1. La₈PtSe₄S₃ (space group R3̄m): r2SCAN+rVV10 average volume per atom 27.1 Å³ per atom
2. Ca-La-In compound CaLaIn₂ (space group P4/mmm): r2SCAN average volume per atom 29.6 Å³ per atom
3. CaGeTe₂ (space group Pm): r2SCAN+rVV10 average volume per atom 30.5 Å³ per atom
4. Mg-Mn-Au compound Mg₂MnAu₈ (space group C2/m): r2SCAN average volume per atom 17.2 Å³ per atom
5. SrRhSn (space group C2/m): r2SCAN average volume per atom 26.2 Å³ per atom
6. C₆H₂₀N₆O₈Pt (space group P1̄): r2SCAN+rVV10 average volume per atom 9.0 Å³ per atom [lab value: volume = 9.38 Å³/atom (100 K, diffraction)]
7. Cr-Au-Zn compound CrAu₈Zn₂ (space group C2/m): r2SCAN average volume per atom 16.7 Å³ per atom
8. Ba-Rh-Ir-Sn compound Ba₂Rh₃IrSn₄ (space group P4̄m2): r2SCAN average volume per atom 23.3 Å³ per atom
9. La-Co-Ru compound La₃CoRu (space group P2₁/m): r2SCAN average volume per atom 25.4 Å³ per atom
10. Fe₃Sb (iron antimonide) (space group Fm3̄m): r2SCAN average volume per atom 13.5 Å³ per atom
11. Y₃Ga₃Cr₂O₁₂ (yttrium gallium chromium oxide) (space group Ia3̄d): r2SCAN+U average volume per atom 11.6 Å³ per atom
12. ErBr₃ (erbium bromide) (space group C2/m): r2SCAN+rVV10 average volume per atom 33.5 Å³ per atom
13. Au-In-Bi compound Au₅InBi (space group P4/mmm): r2SCAN average volume per atom 21.0 Å³ per atom
14. Ra₂InRuO₆ (radium indium ruthenium oxide) (space group Fm3̄m): r2SCAN average volume per atom 14.4 Å³ per atom
15. La3FeSb (space group Pm-3m): r2SCAN+rVV10 average volume per atom 28.0 Å³ per atom
16. La-Pt-Al-Sn compound La₂Pt₄AlSn₃ (space group P4̄m2): r2SCAN average volume per atom 22.0 Å³ per atom
17. K₂PuBr₅ (potassium plutonium bromide) (space group Pnma): r2SCAN+U average volume per atom 32.5 Å³ per atom
18. Ba2RhRuO6 (space group C2/m): r2SCAN average volume per atom 13.0 Å³ per atom
19. Bi3Te4 (space group C2/m): r2SCAN+rVV10 average volume per atom 36.8 Å³ per atom
20. Ag₃Ti₃S₈ (silver titanium sulfide) (space group R3̄m): r2SCAN average volume per atom 20.1 Å³ per atom
21. RbAgZrTe₃ (rubidium silver zirconium telluride) (space group P2₁/m): r2SCAN+rVV10 average volume per atom 32.1 Å³ per atom
22. SrRhBi (space group Pnma): r2SCAN+rVV10 average volume per atom 24.8 Å³ per atom
23. Ca₂SeF₂ (space group I4/mmm): r2SCAN average volume per atom 17.5 Å³ per atom
24. Mg₂UNb₃N₆ (magnesium uranium niobium nitride) (space group C2/m): r2SCAN average volume per atom 11.2 Å³ per atom
25. La-Ga compound La₃Ga₈ (space group Immm): r2SCAN average volume per atom 22.1 Å³ per atom
26. layered double perovskite La₂CuSnO₆: r2SCAN+U average volume per atom 13.1 Å³ per atom
27. Nb-Zn-Al compound NbZnAl₂ (space group P4/mmm): r2SCAN average volume per atom 15.3 Å³ per atom
28. TiAg3Au12 (space group P4/mmm): r2SCAN average volume per atom 17.4 Å³ per atom
29. Na₄Ce₃BiS₈ (sodium cerium bismuth sulfide) (space group R3̄m): r2SCAN average volume per atom 24.7 Å³ per atom
30. B (space group P4₂/nnm): r2SCAN average volume per atom 7.7 Å³ per atom [lab value: volume = 8.12 Å³/atom (297 K, diffraction)]
31. Li-Gd-Ni-Pb compound LiGdNiPb (space group F4̄3m): r2SCAN average volume per atom 18.3 Å³ per atom
32. YCuC (space group C2/m): r2SCAN average volume per atom 15.3 Å³ per atom